Compound; Space group; Method; Mean atomic volume [Å³/atom]; experimental value
PdSn2; No. 225; vdW-DF2; 26.4; PdSn2 (I41/acd): volume 21.37 Å³/atom (diffraction)
BeZn2CdS4; No. 111; SevenNet-0 (machine-learned potential); 19.9; -